Calculated properties

Formula & Symmetry & System & Theory & Remark & Result & experimental value \\
\hline
Na & Im-3m & - & HSE06 hybrid DFT & - & atomic volume 37.7 Å^3/atom & volume 39.49 Å³/atom (293 K, diffraction) \\
K & Im-3m & - & r²SCAN+rVV10 & - & unit-cell parameter a 5.306 Å & a = 5.32 Å (bcc) \\
potassium dimolybdate & P-1, No. 2 & - & DFT (PBEsol) & - & unit-cell parameter a 6.966 Å; lattice parameter b 7.229 Å; c lattice constant 7.553 Å; unit cell angle ∠(b, c) 82.13 degrees; crystallographic angle β 67.65 degrees; lattice angle γ 85.13 degrees & - \\
CsCl-type thallium(I) iodide & Pm-3m, No. 221 & - & optB88-vdW & - & formation energy from the elements -0.66 eV per atom & TlI (Cmcm): formation enthalpy -29.6 kcal/mol (single crystal, 298 K) \\
La5Si3 & I4/mcm & - & DFT (PBE) & - & unit-cell parameter a 8.016 Å; c lattice constant 13.908 Å & a = 7.976, c = 14.107 Å (diffraction) \\
delafossite CuLaO2 & R-3m, No. 166 & - & HSE06+D3 & - & formation energy from the elements -2.38 eV per atom & - \\
HfRh & Pm-3m & - & RPBE & - & sound velocity, longitudinal 3.93 km s⁻¹; transverse speed of sound 1.41 km s⁻¹; T_D 175 K & HfRh (phase not stated): Debye temperature 270 K (calorimetric, annealed 3 h at 1600 °C, low-temperature specific heat) \\
tetraindium triselenide & Pnnm, No. 58 & - & BEEF-vdW & - & sound velocity, longitudinal 2.73 km s⁻¹; transverse speed of sound 1.58 km s⁻¹; T_D 165 K & longitudinal speed of sound 3.15 km/s (polycrystal, ultrasonic measurement), transverse speed of sound 1.81 km/s (polycrystal, ultrasonic measurement), Debye temperature 198 K (from elastic constants, ultrasonic pulse-echo) \\
Pb4FeSb6S14 & P21/c & - & B3LYP & it relaxed far from the starting structure & unit-cell parameter a 4.356 Å; lattice parameter b 20.049 Å; c lattice constant 16.136 Å; crystallographic angle β 93.91 degrees & - \\
CaBi2 & Cmcm & - & rev-vdW-DF2 & - & unit-cell parameter a 4.743 Å; lattice parameter b 17.060 Å; c lattice constant 4.544 Å & a = 4.696, b = 17.081, c = 4.611 Å (orthorhombic ZrSi2 type, 300 K, powder XRD, on the paper's own axes) \\
zinc telluride & - & on the r2SCAN+D4 structure & r2SCAN meta-GGA & of the electrons alone, at long wavelengths & refractive index 2.80; optical birefringence 0.000 & refractive index 2.719 (at 2000 nm, 293 K, recommended fit to published measurements) \\
orthorhombic BeSiN2 & Pna21 & - & optB86b-vdW & - & formation energy from the elements -1.37 eV per atom & - \\
Heusler SnVFe2 & - & - & r²SCAN+D3 & - & spin magnetic moment μ_S on the iron atom 2.14 μB; spin magnetic moment μ_S on the vanadium atom 0.00 μB & - \\
ZnYCsSe3 & Cmcm, No. 63 & - & LAK & - & computed energy band gap 2.84 eV & band gap 2.29 eV ((001) face, optical) \\
spinel Cr2ZnSe4 & - & - & HSEsol & - & computed energy band gap 1.01 eV & optical gap 1.28 eV (spinel, optical measurement) \\
cryolite-type potassium hexafluoroyttrate & P2_1/c, No. 14 & - & BEEF-vdW & - & unit-cell parameter a 6.458 Å; lattice parameter b 6.716 Å; c lattice constant 11.194 Å; crystallographic angle β 124.40 degrees & a = 6.338, b = 6.543 Å (single crystal, single-crystal X-ray diffraction, on the paper's own axes) \\
NaNO2 & Imm2 & - & r²SCANh & - & computed smallest direct gap 4.11 eV & optical gap 3.22 eV (77 K, optical absorption onset) \\
chromium tribromide & R-3, No. 148 & - & PBE+U & without LO-TO splitting & top zone-centre optical mode 290 cm^-1 & highest zone-centre phonon 278 cm⁻¹ (rhombohedral BiI3 type, single crystal, Raman spectroscopy) \\
LuFe2O4 & R-3m & - & vdW-DF-cx & in its own antiferromagnetic order & net magnetization 0.00 μB per atom & saturation moment per atom 0.4143 μB (charge-ordered layered rhombohedral-derived, magnetisation) \\
Cu2Y & Imma, No. 74 & - & PBE0 & - & unit-cell parameter a 4.310 Å; lattice parameter b 6.869 Å; c lattice constant 7.379 Å & a = 4.308, b = 6.891, c = 7.303 Å (diffraction, on the paper's own axes) \\
rhombohedral boron carbide & - & - & r²SCAN+D4 & - & bulk modulus B 238 GPa & bulk modulus 253.7 GPa (298 K) \\
KOH & P21/c & - & RPBE & - & formation energy from the elements -1.23 eV per atom & KOH (P21/m): formation enthalpy -425 kJ/mol (298 K) \\
SeO2 & P42/mbc & - & HSEsol & - & atomic volume 14.4 Å^3/atom & volume 14.58 Å³/atom (139 K, diffraction) \\
B2 CoAl & Pm-3m & - & rVV10 & - & G (polycrystalline average) 118 GPa; polycrystalline Young's modulus E 291 GPa; Poisson coefficient ν in the isotropic approximation 0.232; second-order elastic constant C11 301 GPa; second-order elastic constant C12 121 GPa; second-order elastic constant C13 121 GPa & Young's modulus 300 GPa (B2, 250 K) \\
nine-layer rhombohedral barium ruthenate & - & - & PBE0 & - & spin magnetic moment μ_S on the ruthenium atom 1.05 μB & - \\
bismuth oxyselenide & I4/mmm, No. 139 & on the r2SCAN structure & G₀W₀@PBE & - & computed smallest direct gap 1.98 eV & - \\
1T-titanium diselenide & P-3m1, No. 164 & - & r²SCAN0 & - & computed smallest direct gap 1.33 eV & TiSe2 (P-3c1): band gap 0.15 eV (film, 1 layer, 10 K, ARPES) \\
epsilon-tellurium tetraiodide & - & - & LAK & - & formation energy from the elements -0.10 eV per atom & TeI4 (phase not stated): formation enthalpy -41.1 kJ/mol (298 K) \\
cadmium germanium phosphide chalcopyrite & - & - & HSE06+D3 & - & ε_∞ 9.67 & electronic permittivity 9.85 (chalcopyrite) \\
sodium peroxide & P-62m, No. 189 & - & optB88-vdW & - & unit-cell parameter a 6.200 Å; c lattice constant 4.464 Å & a = 6.22, c = 4.47 Å \\
magnesium indium sulfide & Imma, No. 74 & - & optB86b-vdW & - & unit-cell parameter a 7.672 Å; lattice parameter b 7.591 Å; c lattice constant 10.742 Å & - \\
KOs2O6 & Fd-3m & - & vdW-DF-cx & - & atomic volume 14.4 Å^3/atom & volume 14.25 Å³/atom (diffraction) \\